DFT results

In4BNP4 in R3m, rhombohedral; r²SCAN (remark: without LO-TO splitting); highest zone-center phonon frequency: 710 cm-1
VNb4 in C2/m, monoclinic; SG4; volume: 16.7 Å³/atom
Al8PAs7 in R3m; r²SCAN; volume: 22.6 Å³/atom
Pt3AuZn4 in P4/mmm, tetragonal; LDA; formation energy: -0.49 eV/atom
InAlP2 in I-42d, tetragonal, +1.5% (001) biaxial strain; rVV10 (remark: without LO-TO splitting); highest zone-center phonon frequency: 413 cm-1
CuAgHgSiSeTe3 in P1, triclinic, constrained to the NaAgHgSiSeTe3 lattice; PET-OMAD-S (machine-learned potential); lowest optical phonon at the zone centre (negative if imaginary): 25.76 cm⁻¹
TiGaSi in Cmcm, orthorhombic, at p = 9 GPa; r²SCAN; density of states within about 0.2 eV of the Fermi level: 0.451 states/eV per atom
Nb2CSe2 in C2/m, monoclinic; LDA; calculated band gap: 0.00 eV
VGa in Cmcm, orthorhombic, +1.5% (001) biaxial strain; r²SCAN; volume: 14.1 Å³/atom
Mg2Sb2O7 in C2/m; r²SCAN; volume: 13.6 Å³/atom
Fr3LaF6 in I4/m, tetragonal; BEEF-vdW; mean electron effective mass: 0.46 m_e
Mg2Sc2Ag3Zn in P-4m2; r2SCAN+SOC; formation energy: -0.29 eV/atom
beta-Si3N4 in P63/m, hexagonal, -2.25% [11-20] uniaxial strain; GFN1-xTB (tight binding); energy relative to the unstrained cell: 4.103 meV/atom; uniaxial stress, positive in tension: -5.079 GPa
Ba2Sr3Pd in C2/m, monoclinic; r²SCAN; volume: 51.1 Å³/atom
CuAl in Pm-3m, cubic; BEEF-vdW; volume: 13.5 Å³/atom; vs expt.: CuAl (C2/m): volume 14.03 Å³/atom (diffraction)
LiBiSSe in R3m, rhombohedral; PBEsol; calculated band gap: 1.13 eV